Computed values

[HSE06@PBE] LiCa2ReO6 [Fm-3m]: computed direct band gap = 3.400 eV
[GW (G₀W₀@PBE)] MgZn3O4 [Amm2]: computed direct band gap = 2.785 eV; vs lab value: MgZn3O4 (alloy, P63mc): band gap 3.83 eV (film, optical absorption)
[PBE+D3(BJ)] B1 KH: computed direct band gap = 3.470 eV
[GW (G₀W₀@PBE)] B6N5As [R32], at a pressure of 4.5 GPa: computed direct band gap = 2.533 eV
[HSE06@PBE] Na2HCl [R-3m], under biaxial strain of +1% in the (10-10) plane: computed direct band gap = 5.076 eV
[PBEsol] Zn3As2S2Cl8 [C2/m], at a pressure of 1 GPa: computed direct band gap = 2.460 eV
[HSE06@PBE] B1 MgS, under biaxial strain of +1.5% in the (001) plane: computed direct band gap = 4.530 eV
[HSE06@PBE] Sr6CN2Te [P4/mmm], at a pressure of 4 GPa: computed direct band gap = 0.784 eV
[HSE06@PBE] CaMgH4 [P21/m], -2.25% biaxial strain in the (010) plane: computed direct band gap = 4.183 eV
[mBJ] WMoSTe3 [P3m1], ε_[11-20] = -2%, uniaxial: computed direct band gap = 0.866 eV
[r2SCAN+D3(BJ)-ATM] MgCdZn6O8 [Cm], under biaxial strain of -0.5% in the (001) plane: computed direct band gap = 1.332 eV
[HSE06@PBE] GeSi3O8 [P-4m2]: computed direct band gap = 6.575 eV
[HSE06@PBE] InGaAlP3 [P3m1], sheared by +1.2% between the [1-100] and [0001] axes: computed direct band gap = 1.743 eV
[PBE] GeSi2O6 [C222], at a pressure of 8 GPa: computed direct band gap = 4.816 eV
[HSE06@PBE] PtO2, freestanding sheet: computed direct band gap = 3.808 eV
[PBE0@PBE] Ge3Si3N8 [Imm2], ε_[100] = +0.75%, uniaxial: computed direct band gap = 3.925 eV
[PBE] Na3BiO4 [I-42m]: computed direct band gap = 1.575 eV; vs lab value: Na3BiO4 (monoclinic, P2/c): band gap 2.61 eV (powder)
[HSE06@PBE] SnSiO4 [I-4], under biaxial strain of +1% in the (110) plane: computed direct band gap = 5.316 eV
[HSE06@PBE] SrSnS3 [R3m]: computed direct band gap = 0.925 eV
[HSE06] ScNbO4 [Cmmm]: computed direct band gap = 3.580 eV; vs lab value: ScNbO4 (P2/c): optical gap 4.8 eV (from a fit with excitons, not a Tauc plot, at room temperature, by diffuse reflectance, on a powder)
[HSE06] Bi2ScAlO6 [P4/mmm]: computed direct band gap = 2.164 eV
[PBE+D3(BJ)] W3MoS6Te2 [Pm], under biaxial strain of +0.75% in the (001) plane: computed direct band gap = 1.297 eV
[HSE06@PBE] PtMoSe3Te, sheet: computed direct band gap = 0.863 eV
[PBE0@PBE] InCl3, freestanding sheet, in the InBr3 lattice: computed direct band gap = 5.819 eV